Simulation summary

Q: What does HSE06@PBE give for rhombohedral BaSrNBr in R3m (-1.2% [0001] uniaxial strain)?
A: The calculated smallest direct gap is 2.541 eV.

Task: estimate the DFT (PBEsol) result for monoclinic BaPbHf2O6 in Pm.
Answer: harmonic mean of the directional hole effective masses 0.674 m_0

Q: What does DFT (PBEsol) give for monoclinic Sc2YInO6 in Cm?
A: The volume is 13.0 A^3/atom.

Task: estimate the DFT (PBE) result for MnGeO4 in Cmmm (+1% biaxial strain in the (001) plane).
Answer: harmonic mean of the directional hole effective masses 1.611 m_0, maximum spin magnetic moment on a single atom 2.608 μB, energy relative to the unstrained structure 1.888 meV per atom and avg. in-plane stress (+ = tension) 3.491 GPa

Task: estimate the DFT (PBE) result for orthorhombic HfGe3O8 in Cmmm.
Answer: calculated smallest direct gap 1.585 eV

Task: estimate the DFT (PBE) result for hexagonal Pd3Ni3GeSi2 in P-6 (+1.5% biaxial strain parallel to (0001)).
Answer: volume 13.2 A^3/atom

Task: estimate the Stillinger-Weber (force field) result for ZnHgS2 in P-4m2.
Answer: single-crystal elastic constant C44 19.68 GPa, polycrystalline Poisson's ratio ν (Hill average) 0.371, polycrystalline longitudinal elastic wave velocity vl 4.163 km/s, speed of sound (shear waves, polycrystal) 1.884 km/s and ΘD (elastic) 224.7 K

Task: estimate the DFT (PBE) result for Hf2ZrTiO8 in I-42m (+1.6% uniaxial strain along [100]).
Answer: c 10.53 angstrom, theoretical density 7.681 g cm⁻³, mean NN distance 1.983 angstrom, shortest Hf nearest-neighbour distance 2.047 angstrom, longest center-to-vertex distance in the Hf coordination polyhedron 2.061 angstrom and average transverse strain -0.369 %

Task: estimate the DFT (PBEsol) result for hexagonal SiO2 in P6222.
Answer: volume 13.8 A^3/atom
Experimentally, it has a volume of 13.23 Å³/atom (diffraction).

Task: estimate the DFT (PBEsol) result for cubic PbHfO3 in Pm-3m (constrained to the PbRuO3 lattice).
Answer: mean NN distance 2.127 angstrom and ⟨d⟩ from the Hf site to its 6 NNs 1.965 angstrom

Q: What does HSE03 give for a sheet of CaH4HgO4?
A: The ionisation energy is 5.30 eV.

Task: estimate the DFT (PBEsol) result for In3Ga3P4Sb2 in P3m1.
Answer: E_f -0.15 eV atom⁻¹

Task: estimate the DFT (PBEsol) result for monoclinic Ta2W3VC6 in Cm.
Answer: ⟨d⟩ from the V site to its 6 NNs 2.178 angstrom

Q: What does MACE-MPA-0+D3(BJ) (machine-learned potential) give for monoclinic Y2Bi2Se3Te3 in Cm?
A: The volume is 30.7 A^3/atom.

Task: estimate the SevenNet-l3i5+D3(BJ) (machine-learned potential) result for BaSrTi2O6 in Amm2.
Answer: E_f -3.21 eV atom⁻¹

Task: estimate the DFT (PBE) result for CoPdSi2 in P21.
Answer: E_f -0.41 eV atom⁻¹

Q: What does DFT-LDA give for KBe2BO3F2 in R32?
A: The me* is 0.57 m_0.

Task: estimate the PBE+D3(BJ) result for TaInF5 in Immm.
Answer: E_f -2.09 eV atom⁻¹

Task: estimate the SevenNet-0 (machine-learned potential) result for Pb2NbSnO6 in P4/mmm.
Answer: E_f -1.68 eV atom⁻¹

Task: estimate the DFT (PBE) result for cubic PbTiO3 in Pm-3m (at p = 3 GPa) (remark: without LO-TO splitting).
Answer: highest-frequency Γ mode without LO–TO splitting 478 cm⁻¹
In the lab, PbTiO3 (tetragonal perovskite, P4mm) at ambient pressure shows a highest zone-centre phonon of 626.8 cm⁻¹ (ceramic, 300 K, unpolarised Raman).

Task: estimate the PET-OMat-S (machine-learned potential) result for half-Heusler ScPtSb in F-43m.
Answer: frequency of the lowest Γ-point optical mode (negative values denote imaginary frequencies) 146.1 cm⁻¹

Q: What does DFT (PBEsol) give for cubic Li2Bi in Fd-3m (constrained to the Au2Bi lattice)?
A: The N(E) within ~0.2 eV of EF is 0.543 states/eV per atom.

Q: What does DFT (PBEsol) give for Sr2TiSnO6 in Fm-3m (+2% biaxial strain in the (001) plane)?
A: The volume is 12.9 A^3/atom.

Task: estimate the PET-OMat-S+D3(BJ) (machine-learned potential) result for rhombohedral ordered GaP0.5As0.5 in R3m.
Answer: VRH shear modulus G 43.67 GPa, aggregate Young's modulus Y (VRH) 109.4 GPa, single-crystal elastic constant C11 140.4 GPa, single-crystal elastic constant C12 45.07 GPa, single-crystal elastic constant C13 35.27 GPa and single-crystal elastic constant C33 150.7 GPa